Ba₂N₂Zn (I4/mmm) was studied in GGA-PBEsol (remark: without LO-TO splitting), where its top optical phonon equals 644 cm⁻¹. IrMn (C2/m) (-0.75% biaxial strain in the (001) plane) was studied in PET-OMat-S (machine-learned potential), where its volume equals 13.2 Å³ per atom. Measurements on unstrained IrMn (P4/mmm) find a volume of 13.53 Å³/atom (diffraction). Within GGA-PBEsol, body-centered cubic Al is found to have a volume of 16.6 Å³ per atom. Experimentally, Al (Fm-3m) has a volume of 16.41 Å³/atom (diffraction). Within LDA, BO₄Sb (I4₁/amd) is found to have an energy of formation of -2.01 eV per atom. Within SCAN, TiTaVSi6 (P2) (-3% biaxial strain in the (001) plane) is found to have a density of states within about 0.2 eV of the Fermi level of 0.247 states/eV per atom, an energy relative to the unstrained cell of 38.03 meV/atom and a mean in-plane stress, positive in tension of -15.31 GPa. Ag₂Sc (I4/mmm) was studied in GGA-PBE, where its volume equals 19.0 Å³ per atom. Within GFN1-xTB (tight binding), B3 AlP (+1.6% biaxial strain in the (001) plane) is found to have a lowest optical phonon at the zone centre (negative if imaginary) of 357.4 cm⁻¹. Within GGA-PBEsol, AsBi₄IO₄ (C2/m) (+0.75% uniaxial strain along [100]) is found to have a volume of 19.7 Å³ per atom. monoclinic Cr3Se4 (C2/m) (-2% uniaxial strain along [010]) was studied in LDA, where its calculated band gap equals 0.00 eV. Ru (Fm-3m) was studied in GFN1-xTB (tight binding), where its elastic Debye temperature equals 485.8 K. Experimentally, Ru (P63/mmc) has a Debye temperature of 600 K (0 K). Al3PAs2 (Imm2) was studied in GGA-PBE, where its energy of formation equals -0.53 eV per atom. CInScTi (P-6m2) (+5.4% shear strain between [0001] and [11-20]) was studied in GGA-PBEsol, where its mean distance to the nearest neighbour equals 2.370 Å, its shortest distance from Ti to its first shell of neighbours equals 2.105 Å and its longest distance from Ti to its first shell of neighbours equals 2.116 Å. BaPbN2C2S2Cl2 (Pm) (-0.8% uniaxial strain along [010]) was studied in GGA-PBEsol, where its mean electron mass equals 0.81 electron masses. RuFe3Pb4 (R3) (on the lattice of RuFe3Sn4) was studied in GGA-PBEsol, where its mean distance to the nearest neighbour equals 2.615 Å and its mean distance from the Pb site to its 13 nearest neighbours equals 2.896 Å. LiAlH4 (P-43m) (+1.5% biaxial strain in the (110) plane, other dimensions held) was studied in GGA-PBEsol (remark: without LO-TO splitting), where its top optical phonon equals 1861 cm⁻¹. In the lab, unstrained LiAlH4 (alpha, monoclinic, P21/c) shows a highest zone-centre phonon of 1829 cm⁻¹ (powder, 300 K, Raman spectroscopy). Within GGA-PBEsol, body-centered cubic Ag is found to have a volume of 16.7 Å³ per atom. When Ag (Fm-3m) is measured, the volume is 17.06 Å³/atom (diffraction).